Simulation summary

With HSE, we obtain for L12-ordered CoPt3 (uniaxial strain ε = +1% along [001]) a net magnetization of 0.79 Bohr magnetons per atom. When unstrained Co0.25Pt0.75 (Pm-3m) is measured, the saturation moment per atom is 0.61 μB.
With rev-vdW-DF2, we obtain for RbMnSb [P4/nmm, No. 129] (using the RbMnBi cell parameters) a net magnetization of 0.00 Bohr magnetons per atom.
Calculations on AlCrRh4Ga2 [P4/mmm] (at 9 GPa) with r²SCAN yield a net magnetization of 0.00 Bohr magnetons per atom.
Calculations on Ba3FeSn2O9 [P-3m1, No. 164] (under 2.5 GPa pressure) with GGA-PBEsol yield a net magnetization of 0.27 Bohr magnetons per atom.
Calculations on TiV3S2Se4Te2 [P3m1] with r2SCAN+rVV10 yield a net magnetization of 0.35 Bohr magnetons per atom.
With LDA, we obtain for Zr3Cr2C2N3 [I4mm] a net magnetization of 0.51 Bohr magnetons per atom.
Calculations on ordered Hf0.5Ti0.5NbO4 [P2/m, No. 10] with GGA-PBEsol yield a net magnetization of 0.10 Bohr magnetons per atom.
With PBEsol+U, we obtain for CuMnGaS3 [P1, No. 1] (++−− spin pattern) a net magnetization of 0.00 Bohr magnetons per atom.